InAl2NAs2 in I-4m2, +2% biaxial strain in the (001) plane by DFT-r2SCAN → ε_zz (z normal to the (001) plane) -2.489 %
RuAlN2 in #115 by DFT-PBEsol (remark: without LO-TO splitting) → ω_max(Γ) 753 1/cm
cubic Laves phase YPt2 by DFT-PBE → near-Fermi-level density of states (DOS, window half-width ≈ 0.2 eV) 0.544 states/eV per atom
TiMo2 in #139 by DFT-PBE → elastic constant C13 118.7 GPa, elastic constant C33 317.4 GPa, elastic constant C44 67.16 GPa, Hill-averaged Poisson ratio 0.306, longitudinal wave velocity of the polycrystalline aggregate 6.080 km s⁻¹, isotropic aggregate V_S 3.213 km s⁻¹
AgCuAl2 in #123 by PET-OMat-S (machine-learned potential) → volume per atom 15.2 Å³/atom
hcp Cd, -0.75% biaxial strain in the (10-10) plane by DFT-PBEsol → volume per atom 20.7 Å³/atom [expt.: unstrained Cd (P63/mmc): volume = 21.59 Å³/atom (diffraction)]
Ni2C in #140 by DFT-PBEsol → volume per atom 8.4 Å³/atom
L12 ScPd3 in #221 by DFT-PBE → near-Fermi-level density of states (DOS, window half-width ≈ 0.2 eV) 0.621 states/eV per atom, mean Fermi velocity ⟨v_F⟩ 3.771 10⁵ m/s
H-phase Ti2CS, at 2.5 GPa by DFT-PBEsol → lattice parameter a 3.153 Å, lattice constant c 11.10 Å, crystallographic density D_x 4.860 g/cm3, nearest-neighbor distance averaged over all atoms 2.215 Å, shortest S–neighbor distance in the first coordination shell 2.467 Å, maximum first-shell bond length around sulfur 2.467 Å [expt.: Ti2CS (211 MAX phase, P63/mmc) at ambient pressure: density = 4.62 g/cm³; Ti2CS (hexagonal 211 MAX phase, P63/mmc) at ambient pressure: a = 3.204, c = 11.211 Å (ceramic)]
InBAs2 in #160, on the lattice of GaBAs2 by DFT-PBE → near-Fermi-level density of states (DOS, window half-width ≈ 0.2 eV) 0.113 states/eV per atom
O3-NaRhO2, -3% biaxial strain in the (0001) plane by WC → CBM effective mass 0.77 m₀
TaW3 in #65 by LAK → calculated band gap E_g 0.00 eV
CdZnS2 in P-4m2, at 1 GPa by DFT-PBEsol → CBM effective mass 0.14 m₀
NaInO2 in #166 by DFT (LDA) → G_Hill 64.08 GPa, Hill-averaged Young's modulus 160.9 GPa, elastic constant C11 243.3 GPa, elastic constant C12 83.15 GPa, elastic constant C13 53.16 GPa
NiB in Cmcm, +1% biaxial strain in the (001) plane by DFT-PBEsol → lattice parameter a 2.923 Å, b 7.375 Å, lattice constant c 2.940 Å, crystallographic density D_x 7.284 g/cm3, nearest-neighbor distance averaged over all atoms 1.942 Å, shortest Ni–neighbor distance in the first coordination shell 2.102 Å [expt.: NiB (oC8, Cmcm): a = 2.93 Å (on the paper's own axes); unstrained NiB (CrB type, Cmcm): density = 7.13 g/cm³]
rock-salt YAs, -1.5% biaxial strain in the (001) plane by DFT-PBE → calculated band gap E_g 0.00 eV
IrCu in #123 by DFT-r2SCAN (remark: without LO-TO splitting) → ω_max(Γ) 249 1/cm
Nb2VCN2 in #187 by DFT-PBEsol → room-temperature resistivity 16.4 μΩ-cm
wurtzite ZnO in P63mc, +0.75% biaxial strain in the (0001) plane by DFT-PBE → CBM effective mass 0.13 m₀ [expt.: unstrained ZnO (wurtzite, P63mc): electron mass = 0.24 m_e]
B2 IrAl, -0.5% biaxial strain in the (001) plane by DFT-r2SCAN (remark: without LO-TO splitting) → ω_max(Γ) 299 1/cm
zinc-blende BP, +1.5% biaxial strain in the (110) plane by DFT-PBEsol → CBM effective mass 0.31 m₀ [expt.: unstrained BP (zincblende, F-43m): electron mass = 0.67 m_e (300 K)]
AlB2-type ScB2 in P6/mmm by DFT (LDA) → incompressibility 212 GPa [expt.: bulk modulus = 196 GPa (powder, high-pressure X-ray diffraction)]
alpha′-Ag3In in Pm-3m by DFT-PBEsol → lattice parameter a 4.140 Å, crystallographic density D_x 10.26 g/cm3, nearest-neighbor distance averaged over all atoms 2.927 Å, shortest In–neighbor distance in the first coordination shell 2.927 Å, maximum first-shell bond length around indium 2.927 Å [expt.: a = 4.144 Å (diffraction)]
TaAgCuAl in #99 by SevenNet-0 (machine-learned potential) (remark: doubtful: it relaxed to a cell whose proportions differ from the given one's by over 8%) → G_Hill 38.56 GPa, Hill-averaged Young's modulus 107.0 GPa, elastic constant C11 171.1 GPa, elastic constant C12 147.8 GPa, elastic constant C13 149.8 GPa, elastic constant C33 192.0 GPa
rock-salt NbC in Fm-3m, +2.4% uniaxial strain along [110] by DFT-PBEsol → near-Fermi-level density of states (DOS, window half-width ≈ 0.2 eV) 0.369 states/eV per atom, mean Fermi velocity ⟨v_F⟩ 7.973 10⁵ m/s, Drude ħω_p (rms average over x, y and z) 7.517 eV, directionally averaged resistivity–mean free path product 7.109 10⁻¹⁶ Ω m², elastic strain energy 9.622 meV atom⁻¹, tension-positive uniaxial stress 11.38 GPa
Li2ClF in #123 by rSCAN → CBM effective mass 0.54 m₀
Hf2TaC2N in #164 by DFT-PBE → near-Fermi-level density of states (DOS, window half-width ≈ 0.2 eV) 0.248 states/eV per atom
D022 TaNi3 in #139 by DFT-PBEsol → ρλ perpendicular to the c-axis 12.30 10⁻¹⁶ Ω m², ρλ along the c-axis 15.72 10⁻¹⁶ Ω m²
tetragonal TlInTe2 by DFT-r2SCAN → crystallographic density D_x 6.990 g/cm3, nearest-neighbor distance averaged over all atoms 3.035 Å, lattice parameter a 8.658 Å, lattice constant c 7.281 Å, average distance from the Te site to its 2 nearest neighbors 2.833 Å [expt.: a = 8.48, c = 7.189 Å (tetragonal TlSe-type (B37), powder, X-ray diffraction)]
stishovite (SiO2) in P42/mnm by DFT-r2SCAN → harmonic mean of the directional hole effective masses 1.237 m₀
MoSb in P-6m2 by DFT-PBEsol → near-Fermi-level density of states (DOS, window half-width ≈ 0.2 eV) 0.477 states/eV per atom, mean Fermi velocity ⟨v_F⟩ 5.312 10⁵ m/s, G_Hill 79.67 GPa, Hill-averaged Young's modulus 204.3 GPa, elastic constant C11 204.8 GPa, elastic constant C12 93.67 GPa
rock-salt SnSb in Fm-3m by PET-OMAD-S (machine-learned potential) → G_Hill 27.15 GPa, Hill-averaged Young's modulus 69.89 GPa, elastic constant C11 126.8 GPa, elastic constant C12 18.68 GPa, elastic constant C44 16.45 GPa, Hill-averaged Poisson ratio 0.287